Computed values

(331)-oriented platinum surface (Fm-3m, #225), off-cut from (111), not reconstructed / PBEsol (remark: not checked against measurements) / WF: 5.5 eV; vs experimental value: work function 5.12 eV ((331) face)